DFT results

Formula; Space group; System; Method; Remark; Result; expt.
Tl4Te2SeS; Pmc21; -; HSE06; -; computed energy band gap 0.46 eV; -
Cs2ZnSn; Cmcm; -; HSE06; -; "computed direct band gap 0.99 eV; computed energy gap including spin-orbit interaction 0.99 eV; mass density 4.14 g/cm^3; E_hull (compound itself excluded from the hull) -20 meV per atom"; -
CsSr2As; R-3m; (0001) slab; r2SCAN+rVV10; -; specific surface energy 0.17 J/m2; -
NaTlBi4; Pmmm; -; r2SCAN+rVV10; -; "mass density 9.49 g/cm^3; E_hull (compound itself excluded from the hull) 43 meV per atom; cohesion energy 2.36 eV/atom; density of states at the Fermi energy 0.45 per eV per atom"; -
HoRhGe2; Immm; (100) slab; r2SCAN; -; specific surface energy 1.51 J/m2; -
Cu2BeSnTe4; I-4; -; HSE06; -; "computed direct band gap 0.99 eV; computed energy gap including spin-orbit interaction 0.53 eV"; -
orthorhombic-I stannic oxide; -; -; r2SCAN; -; "modulus of elasticity in shear 102 GPa; elastic modulus (E) 262 GPa"; SnO2 (P42/mnm): shear modulus 101.7 GPa, Young's modulus 230 GPa (typical, dense ceramic)
zirconium(IV) nitride; Cmcm; -; r2SCAN; -; cell volume per atom 12.3 Å^3/atom; Zr3N4 (I-43d): volume 10.94 Å³/atom (diffraction)
mercurous molybdate; C2/c; (11-1) slab; r2SCAN; -; specific surface energy 0.37 J/m2; -
Hf3TiAl3; P6mm; -; r2SCAN; -; cell volume per atom 18.3 Å^3/atom; -
DyAl2C2; P-3m1; -; r2SCAN; 4f moments left out; total magnetic moment per atom 0.00 μB/atom; -
Sn4GeSe5; Pnma; (100) slab; r2SCAN+rVV10; -; ionisation energy 4.76 eV; -
rock-salt AgCl; Fm-3m; -; HSE06 with spin-orbit coupling where it matters, averaged at 300 K; -; average hole effective mass (HSE06) 0.82 mₑ; -
Ba2AsF7; P21/c; -; r2SCAN+rVV10; -; "mass density 4.86 g/cm^3; cohesion energy 4.82 eV/atom"; -
RbIr2B2; I4/mmm; -; r2SCAN; -; "mass density 8.44 g/cm^3; E_hull (compound itself excluded from the hull) -61 meV per atom; cohesion energy 5.79 eV/atom; density of states at the Fermi energy 0.23 per eV per atom"; -
Na6Ni3Si34; R-3m; temperature: 300; r2SCAN; "without scattering by electrons; metallic, and in good metals electrons carry most of the heat; the lattice part leaves out scattering by electrons, so may be too high"; "phonon thermal conductivity κph in the direction where it is highest, from the Boltzmann equation with r2SCAN at room temperature 4.55 W/(m K); lattice contribution to the thermal conductivity at room temperature (directional average, single isotope per element, r2SCAN + BTE) 4.04 W/(m K); lattice contribution to the thermal conductivity along a at room temperature (Boltzmann transport, r2SCAN functional) 3.71 W/(m K); lattice contribution to the thermal conductivity along b at room temperature (Boltzmann transport, r2SCAN meta-GGA) 3.71 W/(m K); lattice contribution to the c-axis thermal conductivity at room temperature from Boltzmann transport theory at the r2SCAN level 4.55 W/(m K)"; -